First-principles data

Calculations on As₄Se₃Te₃ [Cm, #8] (-1% biaxial strain in the (100) plane) with M08-SO yield a calculated smallest direct gap of 2.453 eV.
Calculations on β-BeO (+1% uniaxial strain along [110]) with MN15 yield a calculated smallest direct gap of 10.68 eV, an energy relative to the unstrained structure of 0.682 meV atom⁻¹ and a stress along the uniaxial loading direction (positive for tension) of 3.293 GPa. In the lab, unstrained BeO (wurtzite, P63mc) shows a band gap of 10.6 eV.
With HSE06+D3(BJ), we obtain for In₃GaSe₂S₂ [R3m, #160] (+2% biaxial strain in the (0001) plane) a calculated smallest direct gap of 1.082 eV, an energy relative to the unstrained structure of 6.573 meV atom⁻¹ and a half-trace of the in-plane stress tensor (compression negative) of 1.986 GPa.
With HSE06, we obtain for BaSiF₆ [Fm-3m, #225] (+4.5% biaxial strain in the (001) plane, other dimensions held) a calculated smallest direct gap of 8.580 eV.
Calculations on Sr₂ZnS₂F₂ [P-4m2, #115] with RS-DDH yield a calculated smallest direct gap of 4.459 eV.
With r2SCAN+D3(BJ), we obtain for K₂NaP [F-43m, #216] a calculated smallest direct gap of 1.535 eV.
With DD-r2SCANH, we obtain for ClF [P2₁/c, #14] (at 3 GPa) a calculated smallest direct gap of 5.706 eV.
Calculations on RbNaSn2Cl6 [R3] (on the lattice of KNaSn2Cl6) with B3PW91 yield a calculated smallest direct gap of 4.365 eV.
With MS2, we obtain for Ti3Pt3Ge2Si [P3m1] a calculated smallest direct gap of 1.540 eV.
Calculations on CrAl₄ [Im-3m, #229] with PBEsol (remark: doubtful: the gap is so narrow that the bands may be crossed or inverted) yield a calculated smallest direct gap of 0.208 eV.
Calculations on In₄GaP₂Sb₃ [R3m, #160] (+0.8% biaxial strain in the (0001) plane) with PBE0-1/3 yield a calculated smallest direct gap of 1.037 eV, an energy relative to the unstrained structure of 1.425 meV atom⁻¹ and a half-trace of the in-plane stress tensor (compression negative) of 0.960 GPa.
With PBEsol, we obtain for Cd₃Ga₃Sb₃SeS₂ [Cm, #8] (remark: doubtful: the gap is so narrow that the bands may be crossed or inverted) a calculated smallest direct gap of 0.087 eV.
Calculations on B₄PAsSb₂ [Amm2, #38] (+1.5% biaxial strain in the (010) plane) with r2SCAN yield a calculated smallest direct gap of 0.779 eV.
With vdW-DF, we obtain for SrSnSSe [P4/mmm, #123] a calculated smallest direct gap of 0.538 eV.
With RS-DDH, we obtain for Ar [Pm-3n, #223] (at 1.5 GPa) a calculated smallest direct gap of 13.52 eV. Experiment gives Ar (Fm-3m) at ambient pressure a band gap of 14.2 eV (exciton series limit in absorption and reflection).
With r2SCAN, we obtain for SrCaO2 [R-3m] a calculated smallest direct gap of 4.100 eV.
With PBE0, we obtain for Ca2GeO4 [Ama2] a calculated smallest direct gap of 6.004 eV.
Calculations on HgSiF6 [R-3] with r2SCANh+SOC yield a calculated smallest direct gap of 4.999 eV.
Calculations on CaO₂ [Immm, #71] (at 10 GPa) with HSE06 yield a calculated smallest direct gap of 4.718 eV.
Calculations on Ga₃Al₂P₃As₂ [Imm2, #44] with PBEsol yield a calculated smallest direct gap of 1.240 eV.
Calculations on CsSrI₃ [Cmcm, #63] with RS-DDH yield a calculated smallest direct gap of 6.069 eV.
Calculations on InGa₂AlP₄ [P-42m, #111] (+1% biaxial strain in the (001) plane) with TASK yield a calculated smallest direct gap of 2.094 eV.
Calculations on ZrSn₂S₃Se₃ [P3m1, #156] with evGW0@r2SCAN yield a calculated smallest direct gap of 2.147 eV.
Calculations on RbYIn₂F₆ [R3, #146] (at 3 GPa) with HSE06 yield a calculated smallest direct gap of 4.165 eV.